Computed values

HSE06 hybrid DFT predicts that a (11-20)-oriented hexagonal ScLaO3 surface (P-6m2) (film thickness 8.9 Å) has a theoretical direct gap Eg,dir of 2.335 eV. When bulk ScLaO3 (Pnma) is measured, the band gap is 6.0 eV (onset of optical conductivity).

r2SCAN meta-GGA gives a (010)-oriented orthorhombic BiWSc2O8 surface (Cmmm) (film thickness 6.9 Å) a surface energy σ of 0.56 J/m2.

r²SCAN+D4 predicts that the point defect V_Si⁰ (site 2 of 3) in a sheet of SiAs (36 atoms per supercell) has a conduction band minimum below the vacuum level of 4.74 eV.

HSE06 hybrid DFT gives the point defect Na_In (11-fold site) in trigonal In3Ni2 (P-3m1) (1 of 27 replaced) a substitution energy E_sub of 1.29 eV.

DFT (PBEsol) gives a (110) thin film of Zn4Cr (approximately 13 Å thick, {210} in cubic notation, with copper replacing the outermost zinc) a work function Φ of 4.60 eV.

DFT (PBEsol) gives a (100)-oriented tetragonal Al4RhLa2Ge2 surface (I4/mmm) (film thickness 4.3 Å) a work function Φ of 3.68 eV.

DFT-LDA predicts that trigonal AgYS2 (P3m1) has a theoretical bandgap energy of 1.94 eV.

r²SCAN+SOC predicts that the point defect Al_In in tetragonal In4Ag3Ba (P4/mmm) (dopant: Al, 6.25%) has a DOS near EF (about ±0.4 eV) of 0.428 states/eV per atom.